Simulation summary

Formula  Symmetry  Case  expt.  Theory  Remark  Result
BaLa2O4  Cmcm  at 300 K  -  DFT (r2SCAN)  -  κph ∥ a 4.7 W m-1 K-1; lattice thermal conductivity along the b axis 2.9 W m-1 K-1; phonon thermal conductivity parallel to c 2.4 W m-1 K-1
andalusite-type Al2GeO5  -  -  -  DFT (r2SCAN)  -  theoretical direct band gap 4.52 eV
Ga3LaCaS7  P21, monoclinic  -  -  DFT (r2SCAN)  -  elastic modulus c11 92.7 GPa; elastic modulus c12 28.0 GPa; elastic modulus c13 28.4 GPa; elastic modulus c22 90.2 GPa; elastic modulus c23 46.0 GPa; elastic modulus c33 89.2 GPa
GaAl3N4  Cm  -  -  DFT (r2SCAN)  -  implicit (volume expansion) part of the temperature derivative of the energy gap at 300 K -0.09 meV/K; band gap shift due to zero-point lattice expansion -69 meV; band gap shift at 300 K due to zero-point and thermal lattice expansion -79 meV
Cu3PS4  I-42m  holes  -  HSE06 with spin–orbit coupling  -  thermopower S with 1e+18 carriers/cm³ at 600 K 750 μV K⁻¹; thermopower S with 1e+19 carriers/cm³ at 600 K 552 μV K⁻¹; thermopower S with 1e+20 carriers/cm³ at 600 K 359 μV K⁻¹; thermopower S with 1e+21 carriers/cm³ at 600 K 184 μV K⁻¹
Pu2C3N6  C2/m, monoclinic  -  -  DFT (r2SCAN)  -  1D u_rms(Pu) at 0 K 0.030 Å; 1D u_rms(C) at 0 K 0.058 Å; 1D u_rms(N) at 0 K 0.064 Å
Zr(C2O4)(OH)2  C2/c  at 300 K  -  DFT (r2SCAN)  -  cutoff frequency for 50% of the phonon heat transport 66 cm-1; cutoff frequency for 90% of the phonon heat transport 194 cm-1
hexagonal CdO2H2  -  -  highest zone-centre phonon 3607 cm⁻¹ (powder, infrared absorption)  r²SCAN+rVV10  without LO-TO splitting  highest phonon wavenumber at q = 0 (without LO–TO splitting) 3758 cm-1